Relaxed structures from a DFT study of interstitial Na in As2Te3 (C2/m)

They can include metastable forms and reference structures, such as a clean host or a free molecule. Learned potentials proposed many of the starting structures, and made any amorphous part.

A periodic cell (20 As, 1 Na and 30 Te atoms, charge +1), relaxed in r2SCAN+rVV10 with forces of up to 0.11 eV/Å left:
51
Lattice="-0.8559 0 9.9521 7.3066 -10.0542 0.0239 7.3066 10.0542 0.0239" pbc="T T T"
Na 7.308 -4.024 0.026
Te 5.223 -6.096 0.422
Te 5.221 -1.945 0.414
Te 12.73 0.049 0.387
Te 5.438 1.955 0.365
Te 5.485 6.037 0.386
As 2.724 -1.996 1.446
As 2.93 2.016 1.424
As 10.326 -4.025 1.467
As 10.228 0.002 1.454
As 10.027 4.001 1.468
Te 7.49 -7.962 2.734
Te 7.487 -0.082 2.737
Te 7.35 3.99 2.742
Te 7.351 8.078 2.735
Te 7.449 -4.022 3.061
Te 3.523 -4.024 3.385
Te 11.033 -2.01 3.414
Te 3.594 -0.023 3.406
Te 10.895 2.032 3.436
Te 3.719 4.017 3.399
As 1.094 0.035 4.181
As 8.397 1.973 4.207
As 8.348 6.035 4.208
As 8.571 -6.089 4.332
As 8.579 -1.957 4.328
As 5.186 -6.087 5.668
As 5.178 -1.953 5.674
As 12.666 0.039 5.822
As 5.364 1.973 5.79
As 5.411 6.038 5.794
Te 10.236 -4.022 6.615
Te 2.724 -2.01 6.586
Te 10.166 -0.021 6.593
Te 2.867 2.034 6.568
Te 10.04 4.016 6.605
Te 6.305 -4.022 6.942
Te 6.268 -7.959 7.268
Te 6.273 -0.079 7.267
Te 6.404 3.987 7.259
Te 6.409 8.078 7.266
As 3.435 -4.025 8.534
As 3.528 0 8.548
As 3.73 4.003 8.537
As 11.036 -1.995 8.553
As 10.829 2.014 8.579
Te 8.535 -6.098 9.581
Te 8.54 -1.947 9.587
Te 1.027 0.049 9.615
Te 8.322 1.956 9.634
Te 8.277 6.035 9.618

A periodic cell (20 As, 1 Na and 30 Te atoms, charge -1), relaxed in r2SCAN+rVV10:
51
Lattice="-0.8559 0 9.9521 7.3066 -10.0542 0.0239 7.3066 10.0542 0.0239" pbc="T T T"
Te 5.392 1.913 0.26
Te 5.541 5.981 0.327
Te 5.32 -5.975 0.374
Te 5.131 -1.975 0.436
Te 12.76 0.063 0.467
As 2.862 1.942 1.244
As 10.089 4.031 1.398
As 10.385 -3.983 1.472
As 2.693 -2.058 1.454
As 10.247 0.054 1.482
Te 7.604 -4.058 2.492
Te 7.489 -8.098 2.678
Te 7.494 -0.044 2.757
Te 7.414 3.996 2.758
Te 7.271 8.042 2.866
Te 3.481 -4.041 3.338
Te 3.873 3.959 3.319
Te 3.599 -0.068 3.364
Te 10.992 2.039 3.372
Te 11.004 -2.002 3.503
As 8.695 -6.178 4.014
As 8.471 -2.067 4.115
As 1.128 -0.018 4.227
As 8.534 2.042 4.234
As 8.312 6.005 4.254
Na 7.022 -4.487 5.407
As 5.183 -6.63 5.601
As 5.207 2.111 5.61
As 5.091 -1.986 5.701
As 5.285 5.989 5.756
As 12.79 0.016 5.971
Te 2.61 -2.034 6.538
Te 2.725 2.068 6.529
Te 10.254 -0.02 6.622
Te 10.173 3.988 6.611
Te 10.146 -3.97 6.705
Te 6.155 0.024 7.047
Te 6.292 3.985 7.17
Te 6.376 7.935 7.299
Te 6.353 -8.004 7.44
Te 6.226 -3.232 7.775
As 3.48 0.009 8.431
As 3.614 4.032 8.527
As 3.563 -3.959 8.629
As 10.839 2.032 8.564
As 11.039 -1.981 8.677
Te 8.415 -5.975 9.619
Te 0.974 0.029 9.551
Te 8.335 1.913 9.597
Te 8.258 5.974 9.624
Te 8.533 -1.999 9.778

A periodic cell (20 As, 1 Na and 30 Te atoms, charge -1), relaxed in r2SCAN+rVV10:
51
Lattice="-0.8559 0 9.9521 7.3066 -10.0542 0.0239 7.3066 10.0542 0.0239" pbc="T T T"
Na 7.314 -4.014 0.027
Te 12.697 -0.015 0.436
Te 5.38 2.026 0.414
Te 5.396 6.036 0.428
Te 5.282 -6.117 0.494
Te 5.278 -1.924 0.501
As 10.124 0.023 1.383
As 2.812 1.988 1.36
As 10.237 -4.02 1.536
As 2.762 -2.009 1.467
As 10.07 4.02 1.497
Te 7.303 -8.041 2.611
Te 7.291 0.002 2.615
Te 7.271 4.027 2.704
Te 7.284 8.029 2.706
Te 7.238 -4.019 3.015
Te 3.455 -4.012 3.439
Te 10.81 -2.001 3.43
Te 3.445 -0.008 3.441
Te 3.498 4.005 3.404
Te 10.763 2.017 3.47
As 0.924 0.034 4.112
As 8.241 1.986 4.129
As 8.299 -6.163 4.197
As 8.305 -1.865 4.196
As 8.241 6.028 4.179
As 5.456 -6.174 5.797
As 5.461 -1.873 5.802
As 5.518 6.024 5.819
As 12.83 0.023 5.895
As 5.519 1.982 5.871
Te 2.999 2.013 6.535
Te 10.303 -4.023 6.565
Te 2.957 -1.996 6.578
Te 10.307 -0.007 6.552
Te 10.262 4.008 6.602
Te 6.509 -4.021 6.99
Te 6.483 4.031 7.297
Te 6.482 8.028 7.295
Te 6.462 -8.037 7.385
Te 6.463 0.006 7.387
As 3.52 -4.025 8.472
As 10.998 -2.009 8.525
As 3.684 4.011 8.511
As 3.633 0.021 8.625
As 10.95 1.983 8.639
Te 8.472 -6.121 9.506
Te 8.483 -1.923 9.497
Te 1.062 -0.017 9.571
Te 8.38 2.023 9.586
Te 8.361 6.027 9.573

A periodic cell (20 As, 1 Na and 30 Te atoms, charge +1), relaxed in HSE06:
51
Lattice="-0.8559 0 9.9521 7.3066 -10.0542 0.0239 7.3066 10.0542 0.0239" pbc="T T T"
Na 7.308 -4.026 0.025
Te 5.415 1.97 0.341
Te 5.211 -6.113 0.401
Te 5.214 -1.932 0.4
Te 12.722 0.044 0.363
Te 5.459 6.032 0.357
As 2.751 -1.984 1.442
As 10.239 0.004 1.443
As 2.933 2.008 1.421
As 10.343 -4.02 1.481
As 10.054 3.994 1.467
Te 7.381 3.991 2.735
Te 7.383 8.075 2.734
Te 7.509 -7.981 2.751
Te 7.508 -0.064 2.754
Te 7.487 -4.023 3.037
Te 3.521 -4.023 3.384
Te 11.03 -2.009 3.402
Te 3.574 -0.032 3.412
Te 10.877 2.04 3.434
Te 3.722 4.021 3.378
As 1.099 0.025 4.184
As 8.402 1.985 4.209
As 8.357 6.032 4.191
As 8.592 -6.086 4.311
As 8.594 -1.961 4.313
As 5.165 -6.084 5.691
As 5.165 -1.959 5.689
As 12.661 0.027 5.818
As 5.357 1.986 5.792
As 5.401 6.034 5.811
Te 10.237 -4.021 6.618
Te 2.729 -2.009 6.601
Te 10.186 -0.031 6.592
Te 2.882 2.042 6.568
Te 10.035 4.022 6.623
Te 6.271 -4.023 6.966
Te 6.251 -0.064 7.247
Te 6.25 -7.981 7.251
Te 6.377 3.991 7.267
Te 6.376 8.076 7.268
As 3.416 -4.022 8.52
As 3.704 3.994 8.535
As 11.008 -1.983 8.559
As 3.519 0.004 8.558
As 10.826 2.007 8.581
Te 8.548 -6.114 9.6
Te 8.545 -1.933 9.601
Te 1.037 0.043 9.639
Te 8.3 6.032 9.646
Te 8.344 1.968 9.66

A periodic cell (20 As, 1 Na and 30 Te atoms, net moment 1 μB), relaxed in HSE06:
51
Lattice="-0.8559 0 9.9521 7.3066 -10.0542 0.0239 7.3066 10.0542 0.0239" pbc="T T T"
Na 7.307 -4.023 0.025
Te 5.243 -6.131 0.448
Te 5.245 -1.911 0.446
Te 12.697 0.024 0.389
Te 5.392 1.989 0.364
Te 5.432 6.035 0.368
As 10.19 -0.008 1.419
As 2.884 2.016 1.394
As 10.313 -4.022 1.484
As 2.764 -1.973 1.456
As 10.066 3.983 1.476
Te 7.435 -7.981 2.716
Te 7.434 -0.065 2.713
Te 7.347 4.004 2.688
Te 7.347 8.06 2.691
Te 7.404 -4.022 3.025
Te 3.492 -4.022 3.406
Te 10.958 -2.019 3.381
Te 3.509 -0.022 3.436
Te 3.65 4.032 3.358
Te 10.811 2.033 3.459
As 1.016 0.025 4.135
As 8.306 6.033 4.145
As 8.319 1.986 4.158
As 8.509 -6.098 4.263
As 8.509 -1.945 4.262
As 5.251 -6.1 5.741
As 5.249 -1.946 5.738
As 5.438 1.985 5.84
As 12.746 0.025 5.87
As 5.453 6.033 5.855
Te 2.947 2.035 6.542
Te 10.267 -4.02 6.596
Te 2.801 -2.02 6.621
Te 10.252 -0.02 6.566
Te 10.109 4.031 6.643
Te 6.355 -4.021 6.977
Te 6.326 -7.978 7.291
Te 6.323 -0.063 7.286
Te 6.409 4.005 7.312
Te 6.412 8.061 7.314
As 3.447 -4.026 8.518
As 10.995 -1.973 8.545
As 3.691 3.981 8.527
As 3.567 -0.009 8.581
As 10.876 2.015 8.609
Te 8.515 -6.132 9.556
Te 8.513 -1.913 9.553
Te 1.06 0.022 9.613
Te 8.367 1.987 9.637
Te 8.327 6.032 9.633

A periodic cell (20 As, 1 Na and 30 Te atoms, charge -1), relaxed in HSE06:
51
Lattice="-0.8559 0 9.9521 7.3066 -10.0542 0.0239 7.3066 10.0542 0.0239" pbc="T T T"
Te 5.209 -2.017 0.436
Te 12.778 -0.004 0.436
Te 5.359 1.959 0.366
Te 5.549 6.009 0.36
Te 5.301 -5.997 0.452
As 10.237 -0.058 1.242
As 10.018 4.097 1.281
As 10.439 -3.868 1.431
As 2.723 -1.965 1.424
As 2.881 2.08 1.401
Te 7.628 -3.996 2.53
Te 7.49 -8.012 2.747
Te 7.485 -0.05 2.669
Te 7.324 3.955 2.707
Te 7.313 8.08 2.842
Te 10.838 2.033 3.206
Te 3.371 -4.083 3.287
Te 3.567 -0.117 3.38
Te 3.73 3.965 3.395
Te 11.002 -2 3.456
As 8.57 -5.987 4.118
As 8.502 -2.028 4.129
As 8.424 1.978 4.147
As 1.143 0.037 4.244
As 8.25 5.974 4.203
Na 5.874 -4.622 4.846
As 5.048 -7.214 5.357
As 5.251 2.032 5.832
As 12.795 0.465 5.921
As 5.42 5.987 5.863
As 5.378 -1.901 5.998
Te 2.861 -2.068 6.6
Te 10.329 -0.005 6.637
Te 2.762 2.001 6.631
Te 10.272 3.853 6.577
Te 10.238 -4.011 6.693
Te 6.308 3.946 7.327
Te 6.44 7.918 7.287
Te 6.243 0.129 7.398
Te 6.304 -3.776 7.6
Te 6.496 -7.929 7.65
As 11.173 -1.888 8.473
As 3.637 -3.923 8.578
As 3.445 0.082 8.579
As 11.005 2.124 8.628
As 3.649 4.133 8.63
Te 8.424 1.937 9.53
Te 8.251 6.03 9.522
Te 8.555 -2.023 9.585
Te 0.973 0.032 9.649
Te 8.454 -5.963 9.701

A periodic cell (20 As, 1 Na and 30 Te atoms, charge -1), relaxed in HSE06:
51
Lattice="-0.8559 0 9.9521 7.3066 -10.0542 0.0239 7.3066 10.0542 0.0239" pbc="T T T"
Na 7.311 -4.018 0.027
Te 12.674 -0.005 0.427
Te 5.363 2.017 0.41
Te 5.37 6.032 0.439
Te 5.266 -6.128 0.494
Te 5.26 -1.911 0.497
As 10.138 0.02 1.373
As 2.825 1.994 1.356
As 10.246 -4.018 1.529
As 2.771 -2.009 1.458
As 10.081 4.017 1.48
Te 7.32 -8.041 2.621
Te 7.323 -0.007 2.622
Te 7.287 4.034 2.683
Te 7.284 8.03 2.688
Te 7.274 -4.018 3.03
Te 3.451 -4.022 3.406
Te 10.805 -2.009 3.406
Te 3.434 -0.02 3.422
Te 10.751 2.03 3.447
Te 3.492 4.023 3.383
As 0.931 0.023 4.084
As 8.244 1.994 4.101
As 8.249 6.032 4.143
As 8.316 -6.17 4.191
As 8.324 -1.864 4.195
As 5.437 -6.176 5.806
As 5.439 -1.87 5.81
As 12.828 0.017 5.917
As 5.517 1.987 5.896
As 5.508 6.025 5.858
Te 10.307 -4.022 6.597
Te 2.956 -2.011 6.596
Te 10.323 -0.021 6.578
Te 3.012 2.032 6.556
Te 10.264 4.022 6.62
Te 6.482 -4.021 6.975
Te 6.47 4.032 7.317
Te 6.474 8.03 7.312
Te 6.438 -8.037 7.376
Te 6.433 -0.002 7.385
As 3.513 -4.024 8.475
As 10.988 -2.013 8.542
As 3.676 4.012 8.526
As 3.62 0.015 8.628
As 10.935 1.993 8.647
Te 8.492 -6.135 9.506
Te 8.498 -1.911 9.503
Te 1.086 -0.008 9.573
Te 8.397 2.017 9.591
Te 8.39 6.03 9.565

A periodic cell (20 As, 1 Na and 30 Te atoms, charge +1), relaxed in DD-RSH-CAM:
51
Lattice="-0.8559 0 9.9521 7.3066 -10.0542 0.0239 7.3066 10.0542 0.0239" pbc="T T T"
Na 7.308 -4.026 0.025
Te 5.431 1.967 0.348
Te 5.216 -6.112 0.409
Te 5.219 -1.932 0.408
Te 12.738 0.046 0.37
Te 5.472 6.032 0.363
As 2.734 -1.985 1.442
As 10.23 0.003 1.449
As 2.925 2.009 1.425
As 10.328 -4.021 1.477
As 10.037 3.995 1.467
Te 7.508 -7.978 2.745
Te 7.507 -0.068 2.748
Te 7.372 3.991 2.729
Te 7.374 8.076 2.729
Te 7.489 -4.023 3.039
Te 3.525 -4.023 3.392
Te 11.04 -2.007 3.409
Te 3.582 -0.03 3.418
Te 10.885 2.039 3.441
Te 3.732 4.019 3.386
As 1.093 0.027 4.194
As 8.396 1.983 4.219
As 8.35 6.032 4.203
As 8.594 -6.088 4.328
As 8.597 -1.958 4.33
As 5.163 -6.087 5.674
As 5.162 -1.956 5.672
As 12.667 0.029 5.807
As 5.362 1.984 5.782
As 5.409 6.034 5.799
Te 10.233 -4.021 6.61
Te 2.718 -2.008 6.593
Te 10.178 -0.029 6.585
Te 2.874 2.041 6.561
Te 10.025 4.019 6.615
Te 6.269 -4.023 6.964
Te 6.251 -7.977 7.257
Te 6.252 -0.068 7.253
Te 6.386 3.99 7.272
Te 6.385 8.077 7.274
As 3.432 -4.022 8.524
As 3.722 3.995 8.535
As 11.026 -1.984 8.559
As 3.528 0.003 8.553
As 10.835 2.008 8.577
Te 8.542 -6.113 9.591
Te 8.54 -1.933 9.592
Te 1.021 0.045 9.633
Te 8.287 6.032 9.639
Te 8.328 1.965 9.653

A periodic cell (20 As, 1 Na and 30 Te atoms, net moment 1 μB), relaxed in DD-RSH-CAM:
51
Lattice="-0.8559 0 9.9521 7.3066 -10.0542 0.0239 7.3066 10.0542 0.0239" pbc="T T T"
Na 7.308 -4.023 0.026
Te 5.204 -6.102 0.445
Te 5.206 -1.938 0.442
Te 12.732 0.057 0.396
Te 5.428 1.956 0.369
Te 5.476 6.035 0.374
As 2.702 -1.974 1.449
As 10.216 -0.018 1.441
As 2.913 2.027 1.414
As 10.325 -4.021 1.453
As 10.005 3.984 1.473
Te 7.439 -7.947 2.691
Te 7.437 -0.101 2.693
Te 7.293 3.976 2.68
Te 7.296 8.089 2.682
Te 7.425 -4.021 3.018
Te 3.435 -4.022 3.411
Te 10.977 -2.01 3.41
Te 3.501 -0.023 3.423
Te 10.803 2.033 3.447
Te 3.668 4.022 3.386
As 0.994 0.054 4.138
As 8.229 6.034 4.144
As 8.295 1.958 4.161
As 8.517 -6.098 4.287
As 8.519 -1.947 4.29
As 5.242 -6.099 5.716
As 5.239 -1.949 5.712
As 5.459 1.957 5.838
As 12.77 0.053 5.867
As 5.53 6.033 5.858
Te 10.323 -4.021 6.591
Te 2.781 -2.011 6.592
Te 10.261 -0.022 6.578
Te 2.953 2.035 6.554
Te 10.09 4.021 6.616
Te 6.333 -4.021 6.985
Te 6.322 -7.945 7.314
Te 6.319 -0.099 7.306
Te 6.464 3.976 7.318
Te 6.464 8.09 7.323
As 3.434 -4.025 8.549
As 3.753 3.984 8.53
As 11.056 -1.974 8.552
As 3.539 -0.018 8.559
As 10.848 2.026 8.589
Te 8.555 -6.104 9.558
Te 8.552 -1.94 9.557
Te 1.026 0.054 9.607
Te 8.332 1.954 9.632
Te 8.282 6.031 9.627

A periodic cell (20 As, 1 Na and 30 Te atoms, charge -1), relaxed in DD-RSH-CAM:
51
Lattice="-0.8559 0 9.9521 7.3066 -10.0542 0.0239 7.3066 10.0542 0.0239" pbc="T T T"
Te 5.334 1.96 0.315
Te 5.54 5.999 0.338
Te 5.319 -5.973 0.406
Te 5.165 -2.003 0.358
Te 12.765 0.019 0.472
As 10.196 -0.065 1.294
As 10.02 4.068 1.285
As 2.664 -2.018 1.446
As 2.837 2.041 1.395
As 10.387 -3.9 1.466
Te 7.711 -3.991 2.559
Te 7.51 -0.016 2.656
Te 7.428 3.998 2.761
Te 7.603 -8.028 2.96
Te 7.432 8.063 2.966
Te 3.53 -4.066 3.24
Te 10.916 2.047 3.17
Te 3.71 -0.09 3.339
Te 3.87 4.008 3.334
Te 10.995 -1.951 3.458
As 8.482 -2.019 4.143
As 8.493 1.988 4.162
As 8.438 5.981 4.298
As 8.809 -6.143 4.391
As 1.342 -0.005 4.411
Na 6.048 -4.679 4.843
As 5.077 -7.194 5.405
As 5.077 2.1 5.652
As 5.17 -1.895 5.842
As 5.39 6.028 5.818
As 12.811 0.446 5.923
Te 2.568 2.087 6.501
Te 10.225 3.849 6.544
Te 2.661 -2.054 6.579
Te 10.334 0.007 6.634
Te 10.197 -3.936 6.674
Te 6.066 0.152 7.208
Te 6.236 3.928 7.214
Te 6.435 7.913 7.305
Te 6.243 -3.65 7.529
Te 6.481 -7.923 7.671
As 3.614 -4.018 8.534
As 11.145 -1.924 8.538
As 3.428 -0.032 8.637
As 10.955 2.042 8.631
As 3.613 4.149 8.607
Te 8.382 1.932 9.529
Te 8.229 6.017 9.538
Te 8.517 -2.021 9.585
Te 8.412 -5.932 9.717
Te 0.909 0.033 9.7

A periodic cell (20 As, 1 Na and 30 Te atoms, charge -1), relaxed in DD-RSH-CAM:
51
Lattice="-0.8559 0 9.9521 7.3066 -10.0542 0.0239 7.3066 10.0542 0.0239" pbc="T T T"
Na 7.311 -4.018 0.027
Te 12.688 -0.006 0.428
Te 5.378 2.017 0.412
Te 5.385 6.033 0.436
Te 5.27 -6.124 0.496
Te 5.265 -1.914 0.498
As 10.132 0.018 1.385
As 2.82 1.995 1.367
As 10.233 -4.018 1.523
As 2.754 -2.01 1.464
As 10.065 4.019 1.485
Te 7.306 -8.04 2.607
Te 7.309 -0.008 2.608
Te 7.273 4.032 2.677
Te 7.268 8.031 2.682
Te 7.263 -4.018 3.029
Te 3.447 -4.023 3.427
Te 10.804 -2.004 3.42
Te 3.435 -0.016 3.435
Te 3.491 4.019 3.397
Te 10.75 2.026 3.459
As 0.916 0.027 4.092
As 8.228 1.99 4.11
As 8.301 -6.176 4.204
As 8.309 -1.857 4.208
As 8.231 6.032 4.157
As 5.452 -6.182 5.793
As 5.454 -1.865 5.798
As 5.526 6.025 5.844
As 12.842 0.02 5.91
As 5.531 1.983 5.888
Te 3.011 2.027 6.542
Te 10.311 -4.022 6.577
Te 2.958 -2.006 6.582
Te 10.322 -0.017 6.564
Te 10.265 4.017 6.606
Te 6.494 -4.021 6.976
Te 6.485 4.032 7.324
Te 6.49 8.031 7.319
Te 6.453 -8.036 7.39
Te 6.447 -0.003 7.399
As 3.526 -4.024 8.481
As 11.004 -2.014 8.536
As 3.692 4.014 8.52
As 3.626 0.015 8.616
As 10.941 1.994 8.636
Te 8.487 -6.131 9.504
Te 8.493 -1.915 9.502
Te 1.071 -0.009 9.572
Te 8.383 2.016 9.591
Te 8.374 6.03 9.567

A periodic cell (20 As and 30 Te atoms), relaxed in HSE06 with forces of up to 0.10 eV/Å left:
50
Lattice="-0.8559 0 9.9521 7.3066 -10.0542 0.0239 7.3066 10.0542 0.0239" pbc="T T T"
Te 5.353 -6.017 0.385
Te 5.332 -2.015 0.379
Te 12.712 0.007 0.388
Te 5.347 1.999 0.357
Te 5.41 6.028 0.353
As 10.229 -3.94 1.422
As 2.85 -1.97 1.437
As 10.21 0.045 1.404
As 2.858 2.082 1.404
As 10.156 4.05 1.437
Te 7.443 -0.022 2.641
Te 7.455 -8.023 2.733
Te 7.475 -4.016 2.682
Te 7.406 3.999 2.655
Te 7.421 8.056 2.717
Te 3.554 -4.059 3.377
Te 10.918 -2.026 3.401
Te 3.592 -0.032 3.378
Te 10.87 1.982 3.419
Te 3.623 4.005 3.38
As 8.437 -2 4.148
As 8.387 1.988 4.135
As 8.464 -6.003 4.185
As 1.127 0.014 4.179
As 8.377 6.011 4.17
As 5.271 -2.011 5.822
As 5.286 1.998 5.81
As 5.339 6.032 5.825
As 5.358 -6.016 5.856
As 12.708 0.007 5.869
Te 10.172 -4.028 6.611
Te 2.794 -2.047 6.598
Te 10.216 -0.018 6.599
Te 2.819 1.986 6.597
Te 10.176 3.994 6.617
Te 6.349 -8.016 7.333
Te 6.29 -3.991 7.333
Te 6.258 -0.019 7.29
Te 6.307 3.995 7.286
Te 6.353 8.038 7.315
As 3.523 -3.971 8.583
As 10.919 -1.945 8.559
As 3.519 0.034 8.582
As 10.902 2.082 8.6
As 3.584 4.078 8.573
Te 8.4 -6.017 9.64
Te 8.431 -2.004 9.605
Te 1.04 -0.001 9.64
Te 8.399 1.997 9.612
Te 8.353 6.008 9.645

A periodic cell (20 As and 30 Te atoms), relaxed in DD-RSH-CAM:
50
Lattice="-0.8559 0 9.9521 7.3066 -10.0542 0.0239 7.3066 10.0542 0.0239" pbc="T T T"
Te 5.318 -2.001 0.344
Te 5.342 2.01 0.315
Te 5.355 -6.009 0.39
Te 12.712 0.018 0.421
Te 5.4 6.041 0.352
As 10.181 -3.95 1.435
As 10.178 0.025 1.417
As 2.84 2.054 1.42
As 2.809 -2.026 1.456
As 10.131 4 1.452
Te 7.448 -0.007 2.652
Te 7.443 4.024 2.717
Te 7.516 -4.022 2.755
Te 7.547 -8.02 2.884
Te 7.509 8.077 2.87
Te 3.627 -4.054 3.372
Te 10.934 -1.977 3.407
Te 3.732 -0.006 3.364
Te 10.883 2 3.42
Te 3.725 4.06 3.368
As 8.45 -1.98 4.189
As 8.394 1.991 4.181
As 8.589 -5.997 4.303
As 1.312 0.038 4.336
As 8.477 6.017 4.263
As 5.129 -2.009 5.736
As 5.104 2.008 5.703
As 5.334 -6.014 5.846
As 5.28 6.044 5.785
As 12.74 0.014 5.888
Te 10.113 -3.962 6.62
Te 2.661 -2.042 6.592
Te 10.23 0.015 6.588
Te 2.651 2.031 6.582
Te 10.144 3.99 6.611
Te 6.134 0.005 7.187
Te 6.212 3.977 7.205
Te 6.225 -3.956 7.291
Te 6.336 8.018 7.338
Te 6.345 -7.995 7.376
As 3.515 -4.036 8.599
As 10.919 -1.962 8.584
As 3.486 -0.005 8.596
As 10.904 2.028 8.607
As 3.561 4.084 8.583
Te 8.397 -1.982 9.605
Te 8.372 1.998 9.597
Te 8.356 -5.993 9.68
Te 0.991 0.009 9.698
Te 8.312 6.006 9.674

A periodic cell (20 As, 1 Na and 30 Te atoms, charge -1), relaxed in HSE06:
51
Lattice="-0.8559 0 9.9521 7.3066 -10.0542 0.0239 7.3066 10.0542 0.0239" pbc="T T T"
Te 5.314 1.954 0.297
Te 5.529 6 0.337
Te 5.306 -5.971 0.401
Te 5.157 -2.002 0.352
Te 12.746 0.017 0.456
As 10.207 -0.063 1.303
As 10.033 4.068 1.28
As 2.674 -2.011 1.437
As 2.854 2.044 1.391
As 10.387 -3.897 1.464
Te 7.705 -3.982 2.579
Te 7.506 -0.011 2.657
Te 7.439 3.999 2.763
Te 7.614 -8.03 2.963
Te 7.433 8.047 2.967
Te 3.512 -4.066 3.239
Te 10.915 2.053 3.191
Te 3.695 -0.089 3.329
Te 3.856 4.012 3.332
Te 11.004 -1.955 3.449
As 8.5 -2.003 4.122
As 8.498 1.985 4.148
As 8.431 5.979 4.291
As 8.812 -6.144 4.383
As 1.337 -0.012 4.392
Na 6.042 -4.685 4.848
As 5.079 -7.192 5.419
As 5.085 2.089 5.658
As 5.382 6.028 5.828
As 5.177 -1.903 5.858
As 12.799 0.45 5.934
Te 2.591 2.093 6.499
Te 2.678 -2.058 6.578
Te 10.24 3.846 6.552
Te 10.2 -3.943 6.675
Te 10.338 0.01 6.653
Te 6.059 0.153 7.211
Te 6.217 3.923 7.202
Te 6.425 7.902 7.303
Te 6.23 -3.639 7.539
Te 6.471 -7.921 7.658
As 3.603 -4.023 8.536
As 11.146 -1.927 8.527
As 3.421 -0.046 8.642
As 10.946 2.055 8.63
As 3.597 4.164 8.61
Te 8.398 1.925 9.534
Te 8.536 -2.008 9.591
Te 8.241 6.019 9.551
Te 8.425 -5.942 9.725
Te 0.932 0.038 9.699

A periodic cell (20 As, 1 Na and 30 Te atoms, charge -1), relaxed in DD-RSH-CAM:
51
Lattice="-0.8559 0 9.9521 7.3066 -10.0542 0.0239 7.3066 10.0542 0.0239" pbc="T T T"
Te 12.786 0.004 0.446
Te 5.377 1.957 0.376
Te 5.546 6.024 0.352
Te 5.323 -6.001 0.466
Te 5.23 -2.005 0.451
As 10.223 -0.072 1.263
As 10.017 4.094 1.303
As 10.416 -3.884 1.428
As 2.715 -1.964 1.43
As 2.87 2.054 1.403
Te 7.618 -4 2.521
Te 7.479 -8.008 2.724
Te 7.471 -0.05 2.659
Te 7.326 3.957 2.684
Te 7.306 8.083 2.81
Te 10.842 2.034 3.203
Te 3.367 -4.067 3.316
Te 3.553 -0.1 3.403
Te 3.74 3.971 3.398
Te 10.984 -1.989 3.469
As 8.572 -5.995 4.131
As 8.477 -2.029 4.143
As 8.41 1.977 4.149
As 8.228 5.982 4.205
As 1.108 0.04 4.251
Na 5.887 -4.618 4.846
As 5.062 -7.203 5.344
As 5.256 2.037 5.811
As 5.43 5.985 5.85
As 12.81 0.451 5.917
As 5.397 -1.908 5.998
Te 2.87 -2.057 6.605
Te 10.329 0.014 6.623
Te 2.759 2.012 6.625
Te 10.276 3.883 6.571
Te 10.239 -4.001 6.685
Te 6.325 3.948 7.332
Te 6.463 7.924 7.29
Te 6.253 0.131 7.412
Te 6.328 -3.81 7.596
Te 6.513 -7.922 7.651
As 11.171 -1.909 8.476
As 3.654 -3.944 8.591
As 3.479 0.053 8.579
As 11.008 2.115 8.622
As 3.653 4.108 8.621
Te 8.415 1.941 9.526
Te 8.245 6.044 9.522
Te 8.516 -2.023 9.572
Te 0.967 0.032 9.637
Te 8.432 -5.966 9.699
